{"compound": "Sc8ZrN6", "space_group": "R-3", "method": "r2SCAN", "ΔHf [eV per atom]": -1.73}
{"compound": "HoAlO3", "space_group": "Pnma", "method": "HSE06", "volumetric mass density [g cm⁻³]": 7.94, "energy relative to the most stable decomposition products [meV/atom]": 4}
{"compound": "PmHg2Te", "space_group": "Cmcm", "system": "(151) surface", "method": "r2SCAN+rVV10", "work function φ [eV]": 3.33}
{"compound": "(111) alpha-CF4 surface", "method": "r2SCAN+rVV10", "specific surface energy [J/m²]": 0.10}
{"compound": "BaIn4Se7", "space_group": "Pmn2_1", "method": "r2SCAN+rVV10", "volumetric mass density [g cm⁻³]": 5.34, "energy relative to the most stable decomposition products [meV/atom]": 33, "cohesive energy per atom [eV per atom]": 3.61}
{"compound": "wurtzite AlN", "experiment": "thermal conductivity = 2.5 W/(cm K) (single crystal, 300 K, grown by sublimation), thermal conductivity = 170 W/(m K) (manufacturer's data)", "method": "r2SCAN", "κL along a at room temperature (BTE, r2SCAN) [W/m-K]": 349.59, "lattice thermal conductivity along the b axis at room temperature (BTE, r2SCAN) [W/m-K]": 349.59, "c-axis lattice thermal conductivity at room temperature from the Boltzmann transport equation with r2SCAN [W/m-K]": 311.78, "mean free path above which phonons carry half of the heat at room temperature (Boltzmann transport, r²SCAN) [nm]": 273.2, "average LTC at room temperature excluding isotope scattering, from r2SCAN Boltzmann transport calculations [W/m-K]": 337.31, "four-phonon scattering fraction for heat-carrying modes at room temperature from the Boltzmann transport equation with r2SCAN [%]": 2.1}
{"compound": "ScTi2N3", "space_group": "P-3m1", "system": "spin-orbit: if heavy", "method": "r2SCAN", "ρph(300 K) along the best-conducting direction (r2SCAN, SOC-corrected where applicable) [μΩ cm]": 23.94, "maximum-to-minimum directional resistivity ratio from r2SCAN with any spin-orbit coupling correction": 1.56, "Ziman resistivity ρe-ph at T = 77 K (r²SCAN plus SOC correction, if any) [μΩ cm]": 2.01, "temperature coefficient of the phonon-limited resistivity at room temperature [% per K]": 0.449, "τ_Drude (300 K, r2SCAN, SOC-corrected where applicable) [fs]": 6.9, "plasma frequency (r2SCAN, with any SOC correction) [eV]": 5.12}
{"compound": "AgCu2PS4", "space_group": "Pmn21", "method": "r2SCAN, for one domain at 0 K", "magnitude of the longitudinal piezoelectric coefficient d33 along c [pC/N]": 3.3}
{"compound": "Sr5Cr5O14", "space_group": "Cm", "method": "r2SCAN", "bulk modulus [GPa]": 123}
{"compound": "CoIr", "space_group": "P-6m2", "method": "r2SCAN", "bulk modulus [GPa]": 287}
{"compound": "TaMo2B2", "space_group": "P4/mbm", "method": "G0W0@r2SCAN", "inelastic lifetime τ of 2 eV electrons in the G0W0 approximation [fs]": 8.2, "mean free path for inelastic scattering of 2 eV electrons at the G0W0 level [nm]": 2.5, "mean free path for inelastic scattering of 5 eV electrons at the G0W0 level [nm]": 0.9, "G0W0 quasiparticle lifetime of holes 2 eV below the Fermi level [fs]": 12.6, "hole λ_inel (2 eV, G₀W₀) [nm]": 5.3}
{"compound": "β-Cu2V2O7", "space_group": "C2/c", "system": "temperature: 300", "method": "Boltzmann equation in the hybrid HSE06", "remark": "without scattering by spins", "average κL at room temperature (HSE06, BTE) [W/m-K]": 2.05, "phonon thermal conductivity κph in the direction where it is lowest, from the Boltzmann equation with HSE06 at room temperature [W/m-K]": 1.09, "κL anisotropy (max/min) at room temperature from the HSE06 phonon BTE": 2.57}
{"compound": "MgMnTe2", "space_group": "P-4m2", "system": "element: Mn", "method": "r2SCAN+U+V", "average linear-response Hubbard U (r2SCAN) [eV]": 4.88, "average metal–ligand intersite Hubbard V from linear response (r2SCAN) [eV]": 0.05}
{"compound": "CuAlSeS", "space_group": "I2_12_12_1", "method": "HSE06", "phonon thermal conductivity along a at room temperature from the BTE with HSE06 force constants [W/m-K]": 4.99, "κL along b at room temperature (BTE, HSE06) [W/m-K]": 4.63, "lattice thermal conductivity along the c axis at room temperature (BTE, HSE06) [W/m-K]": 5.09, "Λ at κ_cum/κL = 0.5 (HSE06 phonon BTE, 300 K) [nm]": 141.2, "Tr(κL)/3 of the isotope-pure crystal at room temperature from the phonon Boltzmann equation with HSE06 [W/m-K]": 4.94, "relative contribution of four-phonon processes to the scattering of heat-carrying modes at room temperature, from the Boltzmann transport equation with HSE06 [%]": 14.0}
{"compound": "BaGe2O5", "space_group": "Cmce", "method": "r2SCAN, harmonic", "r2SCAN-calculated lowest optical vibrational frequency at Γ (minus sign for imaginary modes) [cm-1]": 46, "r2SCAN maximum zone-center phonon frequency without the nonanalytic correction [cm-1]": 890, "lowest wavenumber of the cell-doubling phonons calculated with r2SCAN (negative if imaginary) [cm-1]": 28, "wavenumber of the largest imaginary mode at the r²SCAN level (written as negative, 0 if absent) [cm-1]": 0, "phonon cutoff frequency from r2SCAN [cm-1]": 890, "avg. phonon freq. (DFT, r2SCAN) [cm-1]": 377}
{"compound": "MnSc2S4", "space_group": "Fd-3m", "experiment": "volume = 21.30 Å³/atom (diffraction)", "method": "r2SCAN", "atomic volume [A^3/atom]": 21.3}
{"compound": "Nb5Ga", "space_group": "Cmmm", "method": "isotropic Eliashberg theory in r2SCAN", "superconducting critical temperature Tc from the isotropic Eliashberg equations [K]": 6.2}
{"compound": "CsSn2(AsO4)3", "space_group": "R-3", "system": "temperature: 300", "method": "r2SCAN", "average LTC at room temperature excluding isotope scattering, from r2SCAN Boltzmann transport calculations [W/m-K]": 1.83, "four-phonon scattering fraction for heat-carrying modes at room temperature from the Boltzmann transport equation with r2SCAN [%]": 17.0, "mean free path above which phonons carry half of the heat at room temperature (Boltzmann transport, r²SCAN) [nm]": 44.0}
{"compound": "Mg2NiNb2O8", "space_group": "C2/c", "method": "r2SCAN+U", "mean free path at which the normalized cumulative κph reaches 0.5 at room temperature in r²SCAN+U BTE calculations [nm]": 34.5, "four-phonon scattering fraction for heat-carrying modes at room temperature from the Boltzmann transport equation with r2SCAN+U [%]": 6.0}
{"compound": "MnGa2Se4", "space_group": "I-42m", "method": "Boltzmann equation in the hybrid HSE06", "remark": "without scattering by spins", "κL anisotropy (max/min) at room temperature from the HSE06 phonon BTE": 1.76, "phonon thermal conductivity κph in the direction where it is lowest, from the Boltzmann equation with HSE06 at room temperature [W/m-K]": 5.91, "HSE06 lattice thermal conductivity κ_lat at room temperature, averaged over x, y and z [W/m-K]": 8.9}
{"compound": "Ba8Pt3P", "space_group": "R-3m", "method": "Meep, on r2SCAN+rVV10", "contrast for dense lines and spaces on the mask [%]": 96.3, "two-pitch best-focus delta of the mask [nm]": 13.7}
{"compound": "CeThN2", "space_group": "R-3m", "method": "r2SCAN", "remark": "the magnetic order is undecided", "magnetic moment per atom [μ_B/atom]": 0.00}
{"compound": "(10-2) SnS2O6F2 surface", "space_group": "P2_1/c", "method": "r2SCAN", "specific surface energy [J/m²]": 0.12}
{"compound": "(100) Cu2InBSe4 surface", "space_group": "I-4", "method": "r2SCAN+rVV10", "specific surface energy [J/m²]": 0.77}